- Na2SeO4 [Cmcm], -1.5% uniaxial strain along [010]: PET-OMat-S (machine-learned potential) cell volume per atom 14 Å³/atom [observed: unstrained Na2SeO4 (Fddd): volume 13.94 Å³/atom (diffraction)]
- Mo2WNb [#225]: DFT (LDA) DOS within ~0.2 eV of EF 0.505 states/eV per atom, ⟨vF⟩ 6.892 10⁵ m/s
- CoRu3NbTa3 [#38]: AM05 (remark: doubtful: the average over energy may be far from the value at the Fermi level itself, and can even change the other way) DOS within ~0.2 eV of EF 0.891 states/eV per atom
- VKS2O8 [#12]: hybrid DFT (HSE06) largest local magnetic moment (spin contribution) 1.866 μB
- Cs2NaNF6 [Fm-3m]: DFT (PBEsol) electron effective mass 1.49 mₑ
- Ni2Ru3GeSi4 [#38]: GAM cell volume per atom 12 Å³/atom
- ordered Hg0.375Zn0.625S0.875Se0.125 [#156]: PBE0@PBE theoretical min. direct gap 1.890 eV
- Ga2B2N3P [#160]: r²SCAN+rVV10 formation energy per atom -0.5 eV atom⁻¹
- Zn2Sb2O7 [C2/m]: PET-OMAD-S (machine-learned potential) bulk modulus B 73 GPa
- Al2Hf2C3 [#12]: DFT (PBEsol) cell volume per atom 12 Å³/atom
- Pb2SnSSe2 [P-3m1]: DFT (PBEsol) formation energy per atom -0.5 eV atom⁻¹
- CsGeSbI6 [#163]: DFT (PBEsol) cell volume per atom 48 Å³/atom
- Mg2BaSi2O7 [#15], +1% uniaxial strain along [100]: DD-r²SCANH theoretical min. direct gap 8.672 eV
- AuAgTa6 [#123]: DFT (PBEsol) cell volume per atom 17 Å³/atom
- Bi2MgO4 [#12], on the lattice of CdBi2O4: DFT (r2SCAN) (remark: doubtful) electron effective mass 0.54 mₑ
- ZnTe [#164]: rev-vdW-DF2 directional harmonic mean hole mass ⟨1/mh*⟩⁻¹ 0.273 mₑ, isotropic shear modulus μ (Hill approximation) 13.41 GPa, Hill-averaged Young's modulus 33.99 GPa, single-crystal elastic constant C11 70.70 GPa, single-crystal elastic constant C12 22.46 GPa [observed: ZnTe (F-43m): shear modulus 23.4 GPa, Young's modulus 61.1 GPa; ZnTe (zinc blende, F-43m): hole mass 0.6 m_e (single value)]